DFT results

* MgNi₃Si₂O₈ (space group P3̄m1): r2SCAN largest spin moment on one atom 1.660 μB
* Bi₂FeAlO₆ (space group R3): RPBE largest spin moment on one atom 4.023 μB
* HfVS4 (space group P21/m): WC largest spin moment on one atom 1.069 μB
* LiLa₃MnO₇ (space group P2₁/m): PBE+U largest spin moment on one atom 2.990 μB
* Ba₂CoCuO₆ (space group P3̄m1), uniaxial strain ∥ [0001]: -4.5%: PBEsol (remark: doubtful) largest spin moment on one atom 0.600 μB, energy relative to the unstrained cell 17.83 meV/atom, uniaxial stress, positive in tension -11.53 GPa
* Ni (space group I4/mmm): r2SCAN largest spin moment on one atom 0.255 μB [observed: Ni (Fm-3m): ordered moment 0.62 μB (for Ni, neutron scattering)]
* La3FeAl2O9 (space group P4/mmm), at 12 GPa: PBEsol (remark: doubtful: the k-mesh, or the interpolation on it, may be too coarse) largest spin moment on one atom 1.987 μB
* FeTl2F8 (space group P21/c): PBE+U largest spin moment on one atom 4.400 μB
* CsV₂PtAu (space group P2₁/c): PBE largest spin moment on one atom 2.300 μB
* CoTiO3 (space group R-3): PBE largest spin moment on one atom 2.545 μB [observed: ordered moment 3.08 μB (ilmenite, for Co, 1.5 K, neutron powder diffraction)]
* trirutile Li2CrF6 (space group P42/mnm): PBE+U largest spin moment on one atom 2.020 μB
* Ca₃Mn₂O₇ (space group Cmcm), biaxially strained by -3.6% in the (001) plane: B3LYP largest spin moment on one atom 2.716 μB
* trippkeite copper(II) metaarsenite: PBE largest spin moment on one atom 0.636 μB
* Eu2Os12As7 (space group P-6): PBE+U largest spin moment on one atom 6.660 μB
* RbLiMnF₆ (space group Imma): PBE+U largest spin moment on one atom 3.140 μB
* La₂TiFeO₆ (space group R3̄), (0001) biaxial strain, ε∥ = +2%, ε⊥ = 0: MS2 largest spin moment on one atom 0.023 μB
* Y₃Fe₆Al₂ (space group Im3̄m): PBE largest spin moment on one atom 1.960 μB
* tetragonal molybdenum dioxide: HSE06 largest spin moment on one atom 1.889 μB
* manganese metagermanate ilmenite, uniaxial ε_[0001] = +2%, ε⊥ = 0: PBEsol largest spin moment on one atom 4.286 μB, energy relative to the unstrained cell 3.008 meV/atom, uniaxial stress, positive in tension 4.886 GPa [observed: MnGeO3 (R-3): ordered moment 4.6 μB (for Mn, at 4.2 K, by neutron diffraction, on a powder)]
* rutile nickel fluoride, biaxially strained by -2.4% in the (001) plane: PBE+U largest spin moment on one atom 1.869 μB, energy relative to the unstrained cell 7.775 meV/atom, mean in-plane stress, positive in tension -4.266 GPa [observed: unstrained NiF2 (rutile, P42/mnm): ordered moment 2 μB (for Ni)]
* Cr₂RhB₂ (space group Pnnm): PBE largest spin moment on one atom 0.040 μB
* Sr₂YCr₃O₈ (space group P4/mmm): r2SCAN largest spin moment on one atom 2.710 μB
* bismuth ferrite (space group R3c), biaxially strained by -1.5% in the (0001) plane: HSEsol (remark: not the ground state) largest spin moment on one atom 3.984 μB [observed: unstrained BiFeO3 (perovskite, R3c): ordered moment 3.7 μB (for Fe, neutron diffraction)]
* SmSbTe (space group P4/nmm), applied [110]–[001] shear of +0.75%: HSE06 (remark: doubtful: the run may have ended in a false, metastable or unconverged electronic or spin state) largest spin moment on one atom 5.036 μB
* LiSrMnF₆ (space group Cc): PBE+U largest spin moment on one atom 3.820 μB
* Sr2CrCoO6 (space group P4/mmm): PBEsol (remark: doubtful) largest spin moment on one atom 1.694 μB
* HfTi₂VO₈ (space group Pmmm): PBE largest spin moment on one atom 1.005 μB
* W2Ni3Si (space group P63/mmc): PBE largest spin moment on one atom 0.000 μB
* TaVS2Se2, sheet, on the lattice of TaNbS2Se2: HSE06 largest spin moment on one atom 1.759 μB
* NaMo2O4 (space group Fd-3m): PBEsol (remark: not the ground state; doubtful) largest spin moment on one atom 1.115 μB
* Rb₂Fe₃Ge₅O₁₄ (space group P1̄): PBE+U largest spin moment on one atom 3.740 μB
* ZrV2Cu9 (space group R-3m): PBE largest spin moment on one atom 2.190 μB